Computed values

Within HSE06, Mg2TeO5 [#63] is found to have a calculated minimum direct band gap of 4.108 eV.
Al3AsSb2 [#156] (-1.6% biaxial strain in the (0001) plane) was studied in r2SCAN+D3(BJ), where its calculated minimum direct band gap equals 0.934 eV.
Within HSE06, Na3WO3F3 [#146] (-1.2% uniaxial strain along [0001]) is found to have a calculated minimum direct band gap of 6.358 eV.
magnesium hexafluorosilicate [#148] was studied in PBEsol, where its calculated minimum direct band gap equals 7.678 eV.
Within HSE06, barium platinate [#63] is found to have a calculated minimum direct band gap of 2.532 eV.
Within r2SCAN+rVV10, Ga2SiSe [I-42d] is found to have a calculated minimum direct band gap of 1.455 eV.
Within HSE06, KMg2Cd2P3 [#166] is found to have a calculated minimum direct band gap of 1.410 eV and a hole eff. mass (directional harmonic avg.) of 0.211 m_e.
Within DD-r2SCANH, In3GaAl2N6 [#156] (+2.4% biaxial strain in the (0001) plane) is found to have a calculated minimum direct band gap of 1.998 eV.
Within GW (G₀W₀@r2SCAN), MgCdHgZnS4 [#6] is found to have a calculated minimum direct band gap of 2.402 eV.
Be2Zn4S2TeSe3 [C2] was studied in HSE06, where its calculated minimum direct band gap equals 2.776 eV.
CsRbSn2O3 [#166] was studied in DD-r2SCANH, where its calculated minimum direct band gap equals 2.526 eV.
Within r2SCAN50, Ga2S2Te [I41md] (+0.75% biaxial strain in the (110) plane) is found to have a calculated minimum direct band gap of 5.522 eV.
MgZn4SSe4 [#160] was studied in HSE06, where its calculated minimum direct band gap equals 2.518 eV.
TlSiS3 [#162] was studied in DD-RSH-CAM, where its calculated minimum direct band gap equals 1.996 eV.
CsNa2Sb [#225] was studied in HSE06, where its calculated minimum direct band gap equals 1.329 eV.
Within HSE06, BeHg4Se5 [#82] (+1% biaxial strain in the (001) plane) is found to have a calculated minimum direct band gap of 0.559 eV, an energy relative to the unstrained structure of 0.934 meV/atom and an average in-plane stress (tensile positive) of 0.565 GPa.
Hg4ZnS5 [I-4m2] (-0.5% uniaxial strain along [100]) was studied in HSE06, where its calculated minimum direct band gap equals 0.744 eV, its energy relative to the unstrained structure equals 0.109 meV/atom and its σ (uniaxial, tension positive) equals -0.282 GPa.
Within PBEsol, cadmium cyanamide [#122] is found to have a calculated minimum direct band gap of 2.871 eV.
Within N12-SX, SnZnSe2 [#160] (at 1 GPa) is found to have a calculated minimum direct band gap of 1.106 eV.
Within LDA, In2GaTeSe2 [#156] (+1.6% uniaxial strain along [11-20]) is found to have a calculated minimum direct band gap of 0.175 eV.
Within LDA, SnSc4Te7 [P-3m1] is found to have a calculated minimum direct band gap of 0.664 eV.
Ca3Be2Cu2As4 [#164] was studied in HSE06 (remark: doubtful), where its calculated minimum direct band gap equals 1.232 eV.
Within r2SCAN+D3(BJ)-ATM, Ga7NAs6 [#146] (on the lattice of Al7NAs6) is found to have a calculated minimum direct band gap of 0.810 eV.
In experiments on Al2GaN3 (alloy, P63mc), the band gap is 4.87 eV (film, optical transmittance and reflectance). Within HSE06, Al2GaN3 [#146] is found to have a calculated minimum direct band gap of 4.724 eV.